Simulation summary

r²SCAN gives cubic double perovskite Sr2NiWO6 a calculated bandgap of 2.53 eV. When Sr2NiWO6 (I4/m) is measured, the band gap is 3.3 eV (powder, UV-vis diffuse reflectance).